First-principles data

## orthorhombic CdSnAs2 (cadmium tin arsenide) (#40), +0.75% equibiaxial strain in (001)
DFT-PBEsol results
average volume per atom: 28.3 A^3/atom

## ilmenite NiTiO3 (R-3)
PBEsol+U results
maximum local spin moment: 1.753 μ_B
observed: ordered moment 2.3 μB (for Ni, neutron diffraction)

## cubic ordered PuAs0.75P0.25 (#221), ε_biax = +1.5% in the (001) plane, all other strains zero
CHGNet 0.3.0 (machine-learned potential) results
E(ε) − E(0): 4.254 meV/atom
mean in-plane normal stress in the tension-positive convention: 1.754 GPa

## tetragonal Ta2WGe2 (#127)
DFT-PBEsol results
calculated band gap: 0.00 eV

## ZrTi2C (Cmmm)
WC results
mean density of states in a window of roughly ±0.2 eV centred on EF: 0.914 states/eV per atom
mean carrier speed at the Fermi energy: 2.653 10⁵ m/s

## orthorhombic C12H8O4S4 (#20), -1.2% equibiaxial strain in (001)
SevenNet-l3i5+D3(BJ) (machine-learned potential) results
E(ε) − E(0): 0.624 meV/atom
mean in-plane normal stress in the tension-positive convention: -0.837 GPa

## rhombohedral SrTiH4 (#166), pressurized to 4 GPa
PBEsol+DMFT results
maximum PM-phase persistent d-shell moment: 0.510 μ_B
largest instantaneous d-electron local moment: 1.754 μ_B
mass enhancement m*/m: 1.570

## post-aragonite CaCO3 (Pmmn), at 6 GPa
DFT-HSE06 results
calculated band gap: 6.33 eV

## hexagonal TaNiGa (#189), ε_biax = +2% in the (0001) plane, all other strains zero
DFT-r2SCAN results
mean density of states in a window of roughly ±0.2 eV centred on EF: 0.459 states/eV per atom
E(ε) − E(0): 14.43 meV/atom
mean in-plane normal stress in the tension-positive convention: 8.035 GPa

## trigonal KCuMnCl6 (#149)
SCAN+rVV10 results
net spin moment: 0.58 μB/atom

## cubic NiF3 (nickel trifluoride) (#221)
DFT-r2SCAN results
average volume per atom: 12.7 A^3/atom

## monoclinic Na2UO3 (#12)
PBEsol+U results
net spin moment: 0.33 μB/atom

## cubic ReMo3O12 (#229)
PET-OMat-S (machine-learned potential) results
remark: without LO-TO splitting
maximum zone-center phonon frequency (no LO-TO splitting): 899 cm⁻¹

## monoclinic C4H6Se4 (#14)
SevenNet-0 (machine-learned potential) results
remark: doubtful: it includes the strain energy of another functional's geometry
formation energy: 0.06 eV per atom

## cubic Co8Mn3FeGa4 (#221)
SevenNet-0 (machine-learned potential) results
lowest optical phonon frequency at Γ (imaginary shown as negative): 71.00 cm⁻¹

## tetragonal BaAg2TlSe4 (#121)
r2SCAN+SOC results
formation energy: -0.75 eV per atom

## monoclinic TiSnPtTe6 (#8)
DFT-HSE06 results
calculated smallest direct gap: 0.682 eV

## trigonal SiC (silicon carbide) (#156), uniaxial strain ∥ [1-100]: -1%
GFN1-xTB (tight binding) results
conduction-band effective mass: 0.61 m₀
observed: unstrained SiC (phase not stated): electron mass 0.6 m_e

## monoclinic C8H8N2O2 (#15), pressurized to 4.5 GPa
OFR2 results
conduction-band effective mass: 1.50 m₀

## Hg3STe2 (P3m1)
DFT-HSE06 results
average volume per atom: 32.2 A^3/atom

## tetragonal Zn2HgS2Te (#119), pressurized to 1.5 GPa
DFT-r2SCAN results
calculated smallest direct gap: 0.865 eV

## orthorhombic Ag13In3 (#38), under uniaxial strain of +2% in the [100] direction, other dimensions fixed
DFT-r2SCAN results
mean density of states in a window of roughly ±0.4 eV centred on EF: 0.285 states/eV per atom
E(ε) − E(0): 2.745 meV/atom
applied uniaxial stress (σ > 0 for tension): 2.078 GPa

## rhombohedral Ba2Rh2Zn (#166), -0.8% equibiaxial strain in (10-10)
DFT-PBEsol results
average volume per atom: 31.6 A^3/atom

## tetragonal CdGa2O4 (cadmium gallate) (#111)
MACE-MPA-0 (machine-learned potential) results
lowest optical phonon frequency at Γ (imaginary shown as negative): 91.53 cm⁻¹

## hexagonal Sc3Co2Ag3 (#189)
PBEsol+DMFT results
maximum PM-phase persistent d-shell moment: 0.185 μ_B
largest instantaneous d-electron local moment: 1.407 μ_B
mass enhancement m*/m: 1.234

## RbIrSbO6 (P312)
DFT-PBEsol results
remark: doubtful
average volume per atom: 16.9 A^3/atom

## hexagonal BaZnSi (#194)
DFT (LDA) results
bulk modulus B0: 54 GPa

## monoclinic C12F8AuN5O3 (#5)
CAM-B3LYP results
calculated band gap: 6.15 eV

## monoclinic Mg2CdZnTe4 (#6)
SevenNet-l3i5 (machine-learned potential) results
lowest optical phonon frequency at Γ (imaginary shown as negative): 28.52 cm⁻¹

## orthorhombic Hf3Rh (#63)
mBEEF results
formation energy: -0.44 eV per atom

## monoclinic GaAl3P3As (#6)
DFT-HSE06 results
conduction-band effective mass: 0.33 m₀

## hexagonal WS2 (tungsten disulfide) (#187), +1.5% equibiaxial strain in (0001)
rev-vdW-DF2 results
harmonic mean of the directional hole effective masses: 0.688 m₀
E(ε) − E(0): 6.887 meV/atom
mean in-plane normal stress in the tension-positive convention: 4.035 GPa
observed: WS2 (single layer, P63/mmc): hole mass 0.39 m_e (monolayer, film, 300 K, parabolic fit of ARPES bands)